Hg7S2Se2Te3 (space group No. 160) | r²SCAN | a-axis lattice constant: 4.441 Å | length of lattice vector c: 76.22 Å | ρ_calc: 7.686 g/cm3 | mean nearest-neighbour (NN) spacing: 2.672 Å
InSiS3 (space group P-31m), +0.5% biaxial strain in the (0001) plane | HSE06+D3 | a-axis lattice constant: 6.219 Å | length of lattice vector c: 6.688 Å | ρ_calc: 3.544 g/cm3 | mean nearest-neighbour (NN) spacing: 2.239 Å | minimum distance from In to its nearest neighbors: 2.665 Å | maximum first-shell bond length around indium: 2.665 Å
stannite Cu2HgSiTe4 (space group I-42m) | r²SCAN | a-axis lattice constant: 6.152 Å | length of lattice vector c: 11.84 Å | ρ_calc: 6.419 g/cm3 | mean nearest-neighbour (NN) spacing: 2.596 Å | minimum distance from Hg to its nearest neighbors: 2.850 Å | maximum first-shell bond length around mercury: 2.850 Å [expt.: a = 6.092, c = 11.831 Å (tetragonal), density 6.5416 g/cm³ (tetragonal, calculated from X-ray cell)]
ZnS (space group No. 186), ε_biax = +3% in the (0001) plane | r²SCAN | a-axis lattice constant: 3.925 Å | length of lattice vector c: 48.92 Å | ρ_calc: 3.967 g/cm3 | mean nearest-neighbour (NN) spacing: 2.341 Å | minimum distance from Zn to its nearest neighbors: 2.340 Å | maximum first-shell bond length around zinc: 2.379 Å [expt.: unstrained ZnS (16-layer polytype, P63mc): a = 3.82, c = 50.08 Å (diffraction); unstrained ZnS (phase not stated): density 4 g/cm³ (powder, typical pigment grade)]
CdCN2 (space group No. 12) | GGA-PBEsol | a-axis lattice constant: 6.123 Å | b lattice parameter: 3.535 Å | length of lattice vector c: 5.257 Å | ρ_calc: 4.827 g/cm3 | mean nearest-neighbour (NN) spacing: 1.517 Å | Cd–neighbour distance averaged over the 6 closest atoms: 2.361 Å
Cu3Au-type TiPt3, uniaxially strained by +1% along [111] | r²SCAN | a-axis lattice constant: 3.927 Å | ρ_calc: 17.36 g/cm3 | mean nearest-neighbour (NN) spacing: 2.765 Å | minimum distance from Ti to its nearest neighbors: 2.765 Å | maximum first-shell bond length around titanium: 2.789 Å | avg. transverse strain ε_T: -0.251 % [expt.: unstrained TiPt3 (L1_2, Pm-3m): a = 3.898 Å (298 K)]
GeSiC2 (space group No. 187), at 4.5 GPa | r²SCAN+D3(BJ) | a-axis lattice constant: 3.129 Å | length of lattice vector c: 6.317 Å | ρ_calc: 3.867 g/cm3 | mean nearest-neighbour (NN) spacing: 1.807 Å | minimum distance from C to its nearest neighbors: 1.807 Å | maximum first-shell bond length around carbon: 1.807 Å
GaAl2As2Sb (space group No. 119) | r²SCAN | a-axis lattice constant: 4.134 Å | length of lattice vector c: 17.54 Å | ρ_calc: 4.382 g/cm3 | mean nearest-neighbour (NN) spacing: 2.508 Å | minimum distance from As to its nearest neighbors: 2.483 Å | maximum first-shell bond length around arsenic: 2.490 Å